DFT results

When Mg14Ge17N32 in P1 is calculated with r2SCAN meta-GGA, the volume is 12 Å³/atom.
We ran r2SCAN meta-GGA on Pt14ZnGe in R3m and found that its volume is 15 Å³/atom.
We ran r2SCAN meta-GGA on YSc3Hf5Ge8Se24 in Cm and found that its volume is 26 Å³/atom.
When Ti2OTe2 in I4/mmm is calculated with r2SCAN meta-GGA, the volume is 24 Å³/atom.
When Ba2SiS4 in Pnma is calculated with r2SCAN meta-GGA, the volume is 27 Å³/atom.
We ran r2SCAN meta-GGA on PrAcAl2O6 in R32 and found that its volume is 11 Å³/atom.
We ran r2SCANh on FrCa8Ga9Ta2Si6TeO42 in C2 and found that its volume is 13 Å³/atom.
When Ir5Pt6Cu4 in P-3m1 is calculated with r2SCAN meta-GGA, the volume is 14 Å³/atom.
When W4O11Te2 in I4/mmm is calculated with r2SCAN meta-GGA, the volume is 16 Å³/atom.
We ran rev-vdW-DF2 on 4Hc-TaSe2 and found that its volume is 22 Å³/atom. In experiments on TaSe2 (P63mc), the volume is 21.75 Å³/atom (diffraction).
When sodium tantalum antimonide (NaTa2Sb) in P4/nmm is calculated with r2SCAN+rVV10, the volume is 23 Å³/atom.
We ran r2SCAN meta-GGA on Ca2SnSe3 in C2/c and found that its volume is 27 Å³/atom.
When bismuth magnesium telluride (Bi2Mg10Te7) in Imm2 is calculated with r2SCAN+rVV10, the volume is 33 Å³/atom.
We ran r2SCAN+rVV10 on barium bismuth sulfide (Ba9Bi2S6) in P-31m and found that its volume is 38 Å³/atom.
We ran r2SCAN meta-GGA on rubidium niobium oxide (Rb3NbO4) in Pnma and found that its volume is 22 Å³/atom.
When cesium lanthanum iridium oxide (Cs10LaIr9O30) in R-3m is calculated with r2SCAN meta-GGA, the volume is 18 Å³/atom.